First-principles data

crystal	symmetry	system	measured	method	remark	result
zirconium ruthenium rhodium boride ZrRuRh2B	P4/mmm, no. 123	-	-	MACE-MPA-0 (machine-learned potential)	without LO-TO splitting	maximum zone-center phonon frequency (no LO-TO splitting) 578 1/cm
Rh2Ni2AsP	P4mm	-	-	PBEsol	-	bulk resistivity at room temperature 15.0 μΩ·cm
Ba4ZnAl	P4/mmm	-	-	PET-OMat-S (machine-learned potential)	-	mean atomic volume 44.3 Å^3/atom
Al2B3As3Sb2	Imm2, no. 44	at 16 GPa	-	LDA	-	mean atomic volume 16.2 Å^3/atom
ordered W0.5Mo0.5C	Amm2, no. 38	-	-	WC	-	DOS within ~0.2 eV of EF 0.191 states/eV per atom
indium gallium aluminum phosphide InGa3Al2P6	P3m1, no. 156	-	-	rSCAN	-	mean atomic volume 21.2 Å^3/atom
InGa3PBi3	P3m1	-	-	r2SCAN	-	formation enthalpy -0.01 eV per atom
MgHfAsP	P2/m	-	-	HISS	-	calculated bandgap energy 0.00 eV
ordered Mg0.4Hg0.6Se0.2Te0.8	R3m, no. 160	on the lattice of Mg2Hg3STe4	-	vdW-DF-cx	-	calculated bandgap energy 0.00 eV
Na2BaS2	P-3m1	-	-	PBEsol	-	bulk elastic modulus 37 GPa
fluorite-type NiSi2	-	-1% biaxial strain in the (001) plane	unstrained NiSi2 (Fm-3m): plasma energy 4.6 eV (Drude fit to optical constants); unstrained NiSi2 (Fm-3m): plasma energy 4.6 eV	PBEsol	doubtful: the differences between the cells may be largely numerical noise or rounding	Drude plasma energy ħω_p averaged over directions 5.607 eV; free-carrier plasma energy in the ab plane 5.535 eV; c-axis unscreened plasma energy 5.747 eV; directionally averaged resistivity–mean free path product 12.59 10⁻¹⁶ Ω m²; ρλ figure of merit for basal-plane transport 12.90 10⁻¹⁶ Ω m²; ρλ product along [001] 12.00 10⁻¹⁶ Ω m²
Li2KSbS4	I-42m, no. 121	-	-	optB86b-vdW	-	calculated bandgap energy 2.18 eV
cesium potassium palladium bromide CsKPdBr4	I-4m2, no. 119	-	-	PBEsol	-	conduction-band effective mass 0.95 m₀
MgHf2In	C2/m	-	-	r2SCAN	-	DOS within ~0.4 eV of EF 0.767 states/eV per atom; highest Γ-point phonon frequency of the simulation cell 271.8 1/cm
CaNa2S2	P-3m1	-	-	rev-vdW-DF2	-	directionally averaged hole effective mass (harmonic mean) 1.399 m₀; shear modulus (VRH average) 23.97 GPa; modulus of elasticity (Hill average) 60.05 GPa; stiffness matrix element C11 72.87 GPa; stiffness matrix element C12 28.71 GPa
lanthanum nickel germanide LaNiGe3	I4mm, no. 107	-	-	mBEEF	-	DOS within ~0.2 eV of EF 0.235 states/eV per atom
τ-AlMn	-	-1% uniaxial strain along [100]	unstrained AlMn (τ, P4/mmm): ordered moment 1.94 μB (for Mn)	BEEF-vdW	-	DOS within ~0.2 eV of EF 0.545 states/eV per atom; ⟨vF⟩ 4.680 10⁵ m/s; spin polarisation near the Fermi level -39.42 %; largest local magnetic moment (spin contribution) 2.390 Bohr magnetons; energy relative to the unstrained structure 0.811 meV atom⁻¹; stress along the uniaxial loading direction (positive for tension) -2.196 GPa
yttrium tungsten selenide Y2W2Se9	P-1, no. 2	-	-	PBEsol	-	bulk elastic modulus 38 GPa
MgGeP2	I-42d	-	-	r2SCAN	-	mean atomic volume 22.0 Å^3/atom
Sr-Ca-Au-Zn compound SrCaAuZn	Amm2, no. 38	-	-	PBEsol	-	calculated bandgap energy 0.00 eV
ordered YTe0.5Se0.5	R3m, no. 160	-1.5% uniaxial strain along [11-20]	-	PBEsol	-	DOS within ~0.2 eV of EF 0.201 states/eV per atom; energy relative to the unstrained structure 1.596 meV atom⁻¹; stress along the uniaxial loading direction (positive for tension) -1.300 GPa
iron arsenide Fe2As	P4/nmm, no. 129	-	-	PBEsol	-	magnetic moment 1.06 μB/atom
BiHgCsBr3Cl3	P1, no. 1	-	-	r2SCAN	-	volumetric mass density 4.132 g/cm3; unit cell dimension a 7.282 angstrom; cell length b 7.317 angstrom; unit-cell edge length c 7.701 angstrom; average distance from the Cs site to its 6 nearest neighbors 3.596 angstrom
barium palladium oxide BaPdO3	P6_3mc, no. 186	+1.2% uniaxial strain along [11-20]	-	PBEsol	without LO-TO splitting	maximum zone-center phonon frequency (no LO-TO splitting) 599 1/cm